Simulation summary

GeSi₄C₄Sn in P3m1, #156; rev-vdW-DF2; lattice constant a 3.092 Å; lattice constant c 16.20 Å; density 4.355 g/cm³; mean distance to the nearest neighbour 1.986 Å; shortest distance from Ge to its first shell of neighbours 2.501 Å; longest distance from Ge to its first shell of neighbours 2.501 Å
ScFe7O12 in Cm; PBE+U; lattice constant a 10.47 Å; lattice constant b 7.397 Å; lattice constant c 7.554 Å; β of the conventional cell 133.0 °
VLi₄O₄ in Cmcm, #63; PBE+U; lattice constant a 8.027 Å; lattice constant b 7.271 Å; lattice constant c 6.222 Å
NbTaLa₂O₈ in C2, #5; r²SCAN; lattice constant a 7.290 Å; lattice constant b 11.49 Å; lattice constant c 5.179 Å; density 6.791 g/cm³; mean distance to the nearest neighbour 1.981 Å; β of the conventional cell 130.0 °
W₂CrCN₂ in Amm2, #38, uniaxial strain ε = -1% along [100]; GGA-PBEsol; lattice constant a 2.734 Å; lattice constant b 2.834 Å; lattice constant c 14.60 Å; density 13.49 g/cm³; mean distance to the nearest neighbour 2.116 Å; shortest distance from C to its first shell of neighbours 2.152 Å
L10 FeNi, under an applied pressure of 9 GPa; GGA-PBEsol; lattice constant a 2.431 Å; lattice constant c 3.499 Å; density 9.200 g/cm³; mean distance to the nearest neighbour 2.431 Å; shortest distance from Ni to its first shell of neighbours 2.431 Å; longest distance from Ni to its first shell of neighbours 2.453 Å; vs experiment: FeNi (P4/mmm) at ambient pressure: a = 2.533, c = 3.582 Å (diffraction); FeNi (tetrataenite, P4/mmm) at ambient pressure: density 8.28 g/cm³
W4Se3Te5 in Pm, +1% biaxial strain in the (001) plane; r2SCAN+D3(BJ); lattice constant a 6.188 Å; lattice constant b 3.459 Å; lattice constant c 13.68 Å; density 9.134 g/cm³; mean distance to the nearest neighbour 2.659 Å; shortest distance from W to its first shell of neighbours 2.532 Å
Al₂Ga₃P₄As in Cm, #8, uniaxial strain ε = +3% along [001]; GGA-PBEsol; lattice constant a 12.93 Å; lattice constant b 3.866 Å; lattice constant c 9.799 Å; density 3.633 g/cm³; mean distance to the nearest neighbour 2.376 Å; shortest distance from P to its first shell of neighbours 2.359 Å
Ni₁₆Cr₆Ge₇ in I-42m, #121; GGA-PBE; lattice constant a 7.999 Å; lattice constant c 11.34 Å
AlBN₂ in Pm, #6; rev-vdW-DF2; lattice constant a 3.136 Å; lattice constant b 2.795 Å; lattice constant c 4.442 Å; density 2.865 g/cm³; mean distance to the nearest neighbour 1.536 Å; β of the conventional cell 101.5 °
SnSiGe₂ in Pmm2, #25, under an applied pressure of 2 GPa; GGA-PBE; lattice constant a 4.116 Å; lattice constant b 4.149 Å; lattice constant c 5.853 Å; density 4.851 g/cm³; mean distance to the nearest neighbour 2.492 Å; shortest distance from Ge to its first shell of neighbours 2.450 Å
GaInCu₂O₄ in P-3m1, #164, under an applied pressure of 9 GPa; GGA-PBEsol; lattice constant a 3.053 Å; lattice constant c 11.49 Å; density 6.724 g/cm³; mean distance to the nearest neighbour 1.873 Å; shortest distance from Ga to its first shell of neighbours 2.005 Å; longest distance from Ga to its first shell of neighbours 2.005 Å
SrK₂H₂Br₂ in P4/mmm, #123, under an applied pressure of 8 GPa; r2SCAN+D3(BJ); lattice constant a 4.298 Å; lattice constant c 8.896 Å; density 3.311 g/cm³; mean distance to the nearest neighbour 2.613 Å; shortest distance from Sr to its first shell of neighbours 2.149 Å; longest distance from Sr to its first shell of neighbours 2.149 Å
Cd2SeTe in P3m1, +1.6% biaxial strain in the (0001) plane; GGA-PBE; lattice constant a 4.604 Å; lattice constant c 7.327 Å; density 5.325 g/cm³; mean distance to the nearest neighbour 2.748 Å; shortest distance from Te to its first shell of neighbours 2.843 Å; longest distance from Te to its first shell of neighbours 2.873 Å
Sn₂GeSi₃N₈ in Pm, #6, uniaxial strain ε = -2.4% along [001]; r²SCAN; lattice constant a 7.909 Å; lattice constant b 3.101 Å; lattice constant c 7.766 Å; density 4.908 g/cm³; mean distance to the nearest neighbour 1.805 Å; shortest distance from N to its first shell of neighbours 1.725 Å
HfFe₂BaO₆ in R32, #155; GGA-PBEsol; lattice constant a 5.415 Å; lattice constant c 13.12 Å; density 7.823 g/cm³; mean distance to the nearest neighbour 2.003 Å